According to PET-OMat-S (machine-learned potential), Pb3SiGe4 (P3m1) (remark: without LO-TO splitting) has a maximum zone-center phonon frequency (no LO-TO splitting) of 277 cm-1.

At the rVV10 level, AlInAs2 (P-3m1) (at 1 GPa) shows a volume change of -2.486 %.

According to PBEsol, InB3Al2N6 (P3m1) has a volume per atom of 8.9 Å³/atom.

At the PBE level, barium germanate (R32) (constrained to the PbGeO3 lattice) shows a theoretical Eg (direct) of 1.605 eV.

According to PET-MAD-S 1.6+D3(BJ) (machine-learned potential), HgGeSe2 (Pmn21) (remark: doubtful: it relaxed to a cell whose proportions differ from the given one's by over 8%) has a volume per atom of 24.7 Å³/atom.

At the PET-OMat-S (machine-learned potential) level, Sc2O3 (R-3c) (-1% uniaxial strain along [1-100]) shows a volume per atom of 11.9 Å³/atom. As measured, unstrained Sc2O3 (Ia-3) has a volume of 11.92 Å³/atom (diffraction).

At the MACE-MPA-0 (machine-learned potential) level, CaMgHfGe2 (Cmmm) (remark: without LO-TO splitting) shows a maximum zone-center phonon frequency (no LO-TO splitting) of 238 cm-1.

According to PBE, ordered Mg0.5Cd0.25Zn0.25O (P4/mmm) ((100) plane strained biaxially by -1.5%, remaining dimensions unchanged) has a theoretical band gap of 0.18 eV.